DFT results

Task: estimate the r²SCAN result for K2PdCl4 [P4/mmm] (-0.75% biaxial strain in the (001) plane).
Answer: mean atomic volume 28.8 Å³ per atom
In the lab, unstrained K2PdCl4 (P4/mmm) shows a volume of 28.77 Å³/atom (diffraction).

Task: estimate the revPBE result for Ta4MoC5 [R-3m].
Answer: electronic density of states near the Fermi level (within about 0.2 eV) 0.358 states/eV per atom

Task: estimate the PBE+U result for Ag2Fe2B2O7 [Cc].
Answer: mean atomic volume 14.7 Å³ per atom

Q: What does rev-vdW-DF2 give for Pt₄Pd [#166] (+1.6% (0001) biaxial strain, out-of-plane dimension fixed)?
A: The electronic density of states near the Fermi level (within about 0.2 eV) is 1.957 states/eV per atom.